mitrofanovite Pt3Te4 (R-3m): calculated and measured properties

Resistivity at 300 K. In the lab it is 26 μΩ cm (trigonal layered mitrofanovite, single crystal, in the basal plane, 295 K, four-point probe). Calculations give 23.34 μΩ cm with the Boltzmann equation for a metal (on r2SCAN's electron-phonon coupling, with PBEsol's spin-orbit correction), 17 μΩ cm with PBEsol + SOC and 18.89 μΩ cm with r²SCAN.

Band gap. Measurements give 0 eV (trigonal layered mitrofanovite, metallic, no gap). Calculations give 0.00 eV with HSE06, 0.00 eV with optB86b-vdW, 0.00 eV with PBE, 0.00 eV with LDA (VWN), 0.00 eV with vdW-DF3-opt1, 0.00 eV with vdW-DF-cx, 0.00 eV with MS-B86bl, 0.00 eV with OFR2, 0.00 eV with TPSS, 0.00 eV with rev-vdW-DF2, 0.00 eV with LDA, 0.00 eV with PBEsol, 0.00 eV with r2SCAN+D4 and 0.00 eV with r²SCAN.

Lattice constant c. Experiment gives 35.39 Å (diffraction) and 35.361 Å (powder X-ray diffraction). Calculations give 35.78 Å with r2SCAN+D3(BJ), 36.62 Å with PBE, 35.96 Å with r2SCAN+rVV10, 35.8 Å with rev-vdW-DF2, 34.82 Å with PBE+D3(BJ), 37.42 Å with rVV10 and 36.92 Å with r²SCAN.

Volume. Measurements give 23.21 Å³/atom (diffraction). Calculations give 23.19 Å³/atom with PET-OMAD-S (machine-learned potential), 24.88 Å³/atom with rVV10, 23.88 Å³/atom with rev-vdW-DF2, 24.84 Å³/atom with PET-OMat-S (machine-learned potential), 22.64 Å³/atom with SOGGA, 23.68 Å³/atom with r2SCAN+rVV10, 23.14 Å³/atom with PBEsol, 25.15 Å³/atom with MACE-MPA-0 (machine-learned potential), 22.94 Å³/atom with LDA, 23.81 Å³/atom with optB86b-vdW, 24.67 Å³/atom with PBE, 24.42 Å³/atom with r²SCAN, 24.81 Å³/atom with PET-MAD-S 1.6 (machine-learned potential) and 23.3 Å³/atom with vdW-DF-cx.

Lattice constant a. In the lab it is 3.987 Å (powder X-ray diffraction), 3.99 Å (trigonal layered mitrofanovite, single crystal, hexagonal setting, synchrotron X-ray diffraction) and 3.988 Å (rhombohedral, hexagonal axes). Calculations give 3.95 Å with rev-vdW-DF2, 4.008 Å with r²SCAN, 3.993 Å with r2SCAN+D3(BJ), 4.045 Å with PBE, 4.002 Å with PBE+D3(BJ), 3.997 Å with r2SCAN+rVV10 and 4.016 Å with rVV10.